compound  space group  case  measured  method  V/N [Å3/atom]
alpha-bismuth niobate  -  -  volume 13.83 Å³/atom (diffraction)  PBEsol  13.8
rhombohedral MgCdSn2O6  R3  at a pressure of 10 GPa  -  PBEsol  11.4
trigonal CdSnSTe  P3m1  -  -  PBEsol  32.2
monoclinic Ti2SiGe  P2/m  -  -  PET-OMAD-S (machine-learned potential)  14.8
tetragonal CuSn2ZnO4  P4mm  -  -  rev-vdW-DF2  16.6
monoclinic V4AlSiC2  Pm  at a pressure of 20 GPa  -  PBEsol  10.5
hexagonal Pt4GeSi  P-6m2  at a pressure of 6 GPa  -  MACE-MPA-0 (machine-learned potential)  14.8
TiWVN3  Imm2  -  -  LAK  9.8
BaPbFeO3  Imm2  at 2.5 GPa  -  PBEsol  15.7
LiMg2Ag  Fm-3m  +1.5% uniaxial strain along [111]  -  r²SCAN  18.4
hexagonal MoReSe4  P-6m2  at a pressure of 3 GPa  -  PBE+D3(BJ)  18.4
rhombohedral HTaO3  R-3c  at a pressure of 4 GPa  -  r2SCAN+rVV10+SOC  8.7
hexagonal Ba2Ag2CSe  P-6m2  at a pressure of 1 GPa  -  PBE  25.1
Sr2MnFeO6  P4/mmm  +1.5% biaxial strain in the (001) plane  -  SevenNet-l3i5 (machine-learned potential)  12.1
hexagonal In2SeS  P-6m2  33% unlike-species pairs, P-6m2 ordering  -  PBE+D3(BJ)  27.8
SnGeC14  P-4m2  at 8 GPa  -  PBE  7.5
orthorhombic CaZn3O4  Amm2  -  -  r²SCAN  13.7
tetragonal Ga4AlPAs4  I-4m2  -  -  GFN1-xTB (tight binding)  23.2
orthorhombic PdAg5Sn2  Pmm2  -  -  MACE-MPA-0 (machine-learned potential)  18.9
orthorhombic Rb2PbSnIBr5  Pmmm  -  -  PBEsol  40.6
rhombohedral LiMoN2  R-3m  -  -  PBEsol  9.5
Sc2TaNbO8  P2  -2.25% uniaxial strain along [001]  -  PBE  11.8
Ta2O5  Pmmn  -  Ta2O5 (Pmmm): volume 12.73 Å³/atom (diffraction)  BLYP  14.5
CuAu-type InGaAs2  -  -  -  AM05  26.0